{"formula": "HfNiZn₅", "sg": "P4/mmm, #123", "xc": "MACE-MPA-0 (machine-learned potential)", "bulk modulus [GPa]": 97}
{"formula": "BiTaTe₄", "sg": "Pmn2₁, #31", "case": "-0.8% isotropic strain within the (001) plane", "xc": "PBE+D3(BJ)", "energy relative to the unstrained cell [meV/atom]": 0.863, "mean in-plane stress, positive in tension [GPa]": -0.567}
{"formula": "In₂GaAlS₆", "sg": "P6̄m2, #187", "xc": "MACE-MPA-0 (machine-learned potential)", "remark": "without LO-TO splitting", "highest zone-center phonon [cm⁻¹]": 404}
{"formula": "ordered BaSi₁.₅Ge₀.₅", "sg": "Imm2, #44", "case": "[010] axis strained by +3%, remaining dimensions unchanged", "xc": "optB88-vdW", "density of states within about 0.2 eV of the Fermi level [states/eV per atom]": 0.337, "energy relative to the unstrained cell [meV/atom]": 5.385, "uniaxial stress, positive in tension [GPa]": 2.032}
{"formula": "SbCrO3", "sg": "P4mm", "xc": "rev-vdW-DF2", "formation energy [eV per atom]": -1.6}
{"formula": "ordered Cd₀.₅Zn₀.₅Se", "sg": "R3m, #160", "xc": "SevenNet-l3i5+D3(BJ) (machine-learned potential)", "formation energy [eV per atom]": -0.6}
{"formula": "IrPtNi2Si4", "sg": "Pm", "case": "+1% biaxial strain in the (100) plane", "xc": "MACE-MPA-0 (machine-learned potential)", "volume [Å³ per atom]": 14}
{"formula": "GdYN2", "sg": "P4/mmm", "xc": "LDA", "calculated band gap [eV]": 0.0}
{"formula": "AgRu", "sg": "P-6m2", "xc": "MACE-MPA-0 (machine-learned potential)", "volume [Å³ per atom]": 16}
{"formula": "MnReS₄", "sg": "P2/m, #10", "xc": "PET-OMat-S (machine-learned potential)", "formation energy [eV per atom]": -0.4}
{"formula": "InGaAs2", "sg": "Cm", "case": "+1.6% uniaxial strain along [010], other dimensions held", "experiment": "Ga0.5In0.5As (alloy): band gap = 0.8 eV (polycrystal, 100 K, direct, n = 5e16 to 2.5e18 cm-3, photoconductivity)", "xc": "LDA", "calculated band gap [eV]": 0.0}
{"formula": "Sc₂GaN₃", "sg": "I4/mmm, #139", "xc": "PBE", "shear modulus (Hill average) [GPa]": 134.0, "Young's modulus (Hill average) [GPa]": 326.5, "elastic constant C11 [GPa]": 390.6, "elastic constant C12 [GPa]": 54.46, "elastic constant C13 [GPa]": 130.6}
{"formula": "Ta₃Mn₃Sb₂", "sg": "Pmm2, #25", "xc": "PET-OMat-S (machine-learned potential)", "remark": "without LO-TO splitting", "highest zone-center phonon [cm⁻¹]": 270}
{"formula": "IrNiCu", "sg": "P3m1, #156", "xc": "PET-OMat-S (machine-learned potential)", "shear modulus (Hill average) [GPa]": 95.87, "Young's modulus (Hill average) [GPa]": 249.9, "elastic constant C11 [GPa]": 392.8, "elastic constant C12 [GPa]": 156.0, "elastic constant C13 [GPa]": 122.9, "elastic constant C33 [GPa]": 331.4}
{"formula": "Co₂Ag₃", "sg": "R3̄m, #166", "xc": "MACE-MPA-0 (machine-learned potential)", "lowest optical phonon at the zone centre (negative if imaginary) [cm⁻¹]": 43.32}
{"formula": "BaTiO3", "sg": "Amm2", "case": "-0.8% biaxial strain in the (001) plane", "experiment": "unstrained BaTiO3 (Amm2): volume = 12.85 Å³/atom (diffraction)", "xc": "PET-MAD-S 1.6 (machine-learned potential)", "volume [Å³ per atom]": 13}
{"formula": "InCl3", "case": "sheet, on the lattice of InBr3", "xc": "PBEsol", "calculated smallest direct gap [eV]": 3.636}
{"formula": "Gd₅Pd₃Ni₆As₇", "sg": "P6̄, #174", "xc": "PBE+U", "volume [Å³ per atom]": 18}
{"formula": "Cu3Au-type AuAg₃", "xc": "MACE-MPA-0 (machine-learned potential)", "formation energy [eV per atom]": 0.0}
{"formula": "BC₂N", "sg": "P222₁, #17", "case": "under 6 GPa pressure", "xc": "PBE", "lowest optical phonon at the zone centre (negative if imaginary) [cm⁻¹]": 691.7, "mean electronic relative permittivity": 5.626}
{"formula": "Ge₄HfSnO₈", "sg": "P2/m, #10", "xc": "MACE-MPA-0 (machine-learned potential)", "remark": "doubtful: it relaxed to a cell whose proportions differ from the given one's by over 8%", "shear modulus (Hill average) [GPa]": 21.26, "Young's modulus (Hill average) [GPa]": 56.79, "Poisson's ratio (Hill average)": 0.335, "longitudinal speed of sound in a polycrystal [km/s]": 3.970, "transverse speed of sound in a polycrystal [km/s]": 1.977, "elastic Debye temperature [K]": 264.3}
{"formula": "brucite-type H₂NiO₂", "case": "+0.75% isotropic strain within the (0001) plane", "xc": "LDA+U", "magnetic moment [μB per atom]": 0.4}
{"formula": "CuFeRh₂F₁₂", "sg": "P1̄, #2", "xc": "HSEsol", "calculated band gap [eV]": 0.0}
{"formula": "SbScSeTe₂", "sg": "R3m, #160", "xc": "LDA", "formation energy [eV per atom]": -0.8}
{"formula": "Sn3Ge2C", "sg": "P3m1", "xc": "revPBE", "calculated band gap [eV]": 0.0}
{"formula": "CrReS₄", "sg": "P2/m, #10", "xc": "PET-OMat-S (machine-learned potential)", "shear modulus (Hill average) [GPa]": 82.72, "Young's modulus (Hill average) [GPa]": 169.1}
{"formula": "PbGe", "sg": "F4̄3m, #216", "xc": "PBEsol", "density of states within about 0.2 eV of the Fermi level [states/eV per atom]": 0.170, "mean Fermi velocity [10⁵ m/s]": 8.313}
{"formula": "In₂GaAs₃", "sg": "Cc, #9", "xc": "PET-OMat-S (machine-learned potential)", "volume [Å³ per atom]": 28}
{"formula": "ordered Sc₀.₅Ga₀.₅N", "sg": "Fd3̄m, #227", "xc": "AM05", "energy relative to the P4/mmm order [meV/atom]": -54.17}
{"formula": "Co₉Cu", "sg": "Amm2, #38", "xc": "PBE", "formation energy [eV per atom]": 0.0}
{"formula": "PdAs6H12O4", "sg": "C2/m", "xc": "r²SCAN+rVV10", "remark": "doubtful: two programs disagree under rev-vdW-DF2", "volume [Å³ per atom]": 14}
{"formula": "InGa₂Al₃P₆", "sg": "Pm, #6", "case": "+1.5% isotropic strain within the (010) plane", "xc": "PBE", "hole mass (harmonic mean over directions) [m_e]": 0.314}